SevenNet-l3i5 (machine-learned potential) run on ordered ZnZr0.5Ti0.5O3 (R3) (remark: without LO-TO splitting) finished: top optical phonon = 638 cm-1
HSE06@PBE run on SiO2 (P6322), -0.75% biaxial strain in the (11-20) plane finished: theoretical smallest direct gap = 7.314 eV; vs measured: unstrained SiO2 (P42/mnm): optical gap 8.75 eV (single crystal, 290 K, optical absorption threshold)
PBE run on ordered Na0.5Li0.5NiO2 (C2/m) finished: net moment = 0.2 μB/atom
r²SCAN run on CoPd3Ni2Si3 (I-4m2) finished: volume = 14 Å³/atom
PBEsol run on CdHgS2 (P3m1), +1% uniaxial strain along [0001] (remark: without LO-TO splitting) finished: top optical phonon = 289 cm-1
PBEsol run on TeMoO6 (P4/mmm) finished: density = 4.884 g/cm³, mean distance to the nearest neighbour = 1.890 Å, lattice constant a = 3.788 Å
PET-MAD-S 1.6 (machine-learned potential) run on SnSi3C2Ge2 (P3m1), -1% biaxial strain in the (0001) plane finished: energy relative to the unstrained cell = 2.339 meV/atom, mean in-plane stress, positive in tension = -2.261 GPa
PBEsol run on Cu2Sb-type MnAlGe (P4/nmm) finished: density of states within about 0.2 eV of the Fermi level = 0.533 states/eV per atom, spin polarisation near the Fermi level = -49.70 %, largest spin moment on one atom = 1.735 μB; vs measured: ordered moment 1.4 μB (powder, for Mn, neutron diffraction)